| Crystal | Symmetry | System | Method | Remark | Result | observed |
|---|---|---|---|---|---|---|
| CdCuO2 | P4/mmm | - | SevenNet-l3i5 (machine-learned potential) | without LO-TO splitting | highest Γ-point phonon frequency 584 cm-1 | - |
| Ge2Sc4Se3Te5 | R3m | - | DFT (LDA) | - | ΔHf -1.03 eV/atom | - |
| Ga6AlSb7 | Imm2 | +1% biaxial (001) strain at constant perpendicular cell length | DFT-r2SCAN | - | mean nearest-neighbour distance 2.674 angstrom; minimum first-shell coordination distance d_min of Sb 2.672 angstrom; d_max from Sb to its first coordination shell 2.692 angstrom | - |
| Cd2TiSnO6 | R3 | - | mBJ | doubtful | conduction-band effective mass 0.60 m_0 | - |
| ordered Sn1.5Ge0.5C | P3m1 | - | PET-OMAD-S (machine-learned potential) | - | ΔHf 0.70 eV/atom | - |
| Cu2ReBr6 | - | sheet | DFT (LDA) | - | electron affinity 5.57 eV | - |
| K6MnCl8 | Fm-3m | - | PET-OMat-S (machine-learned potential) | - | wavenumber of the lowest-lying optical phonon at the Brillouin zone centre (negative if imaginary) 55.76 cm-1 | - |
| alpha-cesium lead iodide | - | - | AM05 | - | calculated electronic band gap 1.25 eV | - |
| CdCl2 | R-3m | +1% uniaxial strain along [11-20] | PBE+D3(BJ) | - | cell volume per atom 25.1 Å³ per atom | unstrained CdCl2 (R-3m): volume 24.94 Å³/atom (diffraction) |
| TaNb5N6 | Cm | - | PET-MAD-S 1.6 (machine-learned potential) | - | wavenumber of the lowest-lying optical phonon at the Brillouin zone centre (negative if imaginary) 148.4 cm-1 | - |
| TiVC2 | P4/mmm | - | DFT-PBE | - | wavenumber of the lowest-lying optical phonon at the Brillouin zone centre (negative if imaginary) 277.8 cm-1 | - |
| Fe2PtNi | P3m1 | - | SevenNet-0 (machine-learned potential) | - | ΔHf 0.09 eV/atom | - |